First-principles data

At the PBEsol level, AlN (F-43m) (+2% biaxial strain in the (111) plane) shows a mean atomic volume of 10.8 Å³ per atom. Experimentally, unstrained AlN (P63mc) has a volume of 10.43 Å³/atom (diffraction). At the MACE-MPA-0 (machine-learned potential) level, InSbO₂Se₂ (Cmmm, #65) (remark: doubtful: it relaxed to a cell whose proportions differ from the given one's by over 8%) shows a mean atomic volume of 21.2 Å³ per atom. According to PBEsol, Hg2SSe (P3m1) (+2% uniaxial strain along [0001]) has a mean atomic volume of 27.4 Å³ per atom. According to MACE-MPA-0 (machine-learned potential), MoGeNi (I4mm, #107) has a mean atomic volume of 13.2 Å³ per atom. At the r2SCAN level, VZrP (Pnma, #62) shows a mean atomic volume of 15.3 Å³ per atom. In experiments on it, the volume is 15.39 Å³/atom (diffraction). According to GFN1-xTB (tight binding), ordered In₀.₂Ga₀.₄Al₀.₄As (I4̄m2, #119) (+2% biaxial strain in the (001) plane) has a mean atomic volume of 23.7 Å³ per atom. According to PET-OMAD-S (machine-learned potential), TlYBr₄ (Cmmm, #65) (+0.75% uniaxial strain along [001]) has a mean atomic volume of 37.6 Å³ per atom. According to PET-OMat-S (machine-learned potential), AlGaNP (R3m, #160) has a mean atomic volume of 15.4 Å³ per atom. According to LDA, GeSn3 (P2/m) has a mean atomic volume of 30.9 Å³ per atom. According to r2SCAN, NaTe₂O₆ (Fd3̄m, #227) has a mean atomic volume of 15.4 Å³ per atom. At the PBE level, HfN (P63/mmc) (-1% biaxial strain in the (0001) plane) shows a mean atomic volume of 11.6 Å³ per atom. In the lab, unstrained HfN (Fm-3m) shows a volume of 11.53 Å³/atom (diffraction). At the PBEsol level, Ni₂CoFe (Fm3̄m, #225) shows a mean atomic volume of 10.8 Å³ per atom. At the PBE level, GeCSi₆ (R3, #146) shows a mean atomic volume of 16.1 Å³ per atom. At the PBEsol level, tetragonal RuNb shows a mean atomic volume of 15.4 Å³ per atom. When it is measured, the volume is 15.88 Å³/atom (diffraction). According to Stillinger-Weber (force field), ordered CdS₀.₇₅Se₀.₂₅ (P3m1, #156) has a mean atomic volume of 25.5 Å³ per atom. At the MACE-MPA-0 (machine-learned potential) level, Y3Sc2AlN6 (P3m1) shows a mean atomic volume of 12.6 Å³ per atom. According to PBEsol, HfTaSi2 (R-3m) has a mean atomic volume of 17.5 Å³ per atom. At the EAM (force field) level, Ni₃Co₅Fe₈ (P2/m, #10) (+0.8% biaxial strain in the (001) plane) (remark: doubtful: it relaxed to a cell whose proportions differ from the given one's by over 8%) shows a mean atomic volume of 11.5 Å³ per atom. According to rigid-ion Morse (force field), SnTiBa₂O₆ (P4/mmm, #123) (+2.4% biaxial strain in the (001) plane) has a mean atomic volume of 13.8 Å³ per atom. According to PET-OMat-S (machine-learned potential), CuTi₃ (Pm3̄n, #223) has a mean atomic volume of 15.5 Å³ per atom. In experiments on CuTi3 (P4/mmm), the volume is 15.53 Å³/atom (diffraction). According to PBEsol, TaNbSb2 (Imm2) has a mean atomic volume of 20.7 Å³ per atom. At the PBE level, Al₂S₃ (aluminium sulphide) (R3̄, #148) shows a mean atomic volume of 18.0 Å³ per atom. At the PET-MAD-S 1.6 (machine-learned potential) level, Ag₃Sb (P6̄m2, #187) (-2% biaxial strain in the (0001) plane) shows a mean atomic volume of 19.7 Å³ per atom. Experiment gives unstrained Ag3Sb (Pmm2) a volume of 18.69 Å³/atom (diffraction). At the PET-OMat-S (machine-learned potential) level, InScYN₃ (I4mm, #107) (+3% biaxial strain in the (110) plane) shows a mean atomic volume of 13.7 Å³ per atom. At the PBE level, α-PbO2-type stannic oxide (Pbcn, #60) shows a mean atomic volume of 12.6 Å³ per atom. Measurements on SnO2 (P42/mnm) find a volume of 11.92 Å³/atom (diffraction). At the GFN1-xTB (tight binding) level, ordered Ge₀.₆₂₅Si₀.₃₇₅ (P3m1, #156) (at 1.5 GPa) shows a mean atomic volume of 23.0 Å³ per atom. At the PW91 level, ordered CsI₀.₇₅Br₀.₂₅ (Im3̄m, #229) (at 3 GPa) shows a mean atomic volume of 40.5 Å³ per atom. At the PET-OMat-S (machine-learned potential) level, InCuC₂O₆ (R3̄, #148) (at 1.5 GPa) shows a mean atomic volume of 10.7 Å³ per atom. According to PET-MAD-S 1.6+D3(BJ) (machine-learned potential), ZnGeN₂ (zinc germanium nitride) (R3m, #160) has a mean atomic volume of 11.4 Å³ per atom. In experiments on ZnGeN2 (Pna21), the volume is 11.40 Å³/atom (diffraction). According to PBEsol, Sr2HfSnSe6 (P4/mmm) (at 2.5 GPa) has a mean atomic volume of 26.9 Å³ per atom. According to EAM (force field), Fe4Co3Ni (I4/mmm) (+2.4% biaxial strain in the (100) plane) has a mean atomic volume of 11.8 Å³ per atom. At the PET-MAD-S 1.6 (machine-learned potential) level, PbSi₇ (I4̄2m, #121) shows a mean atomic volume of 22.2 Å³ per atom.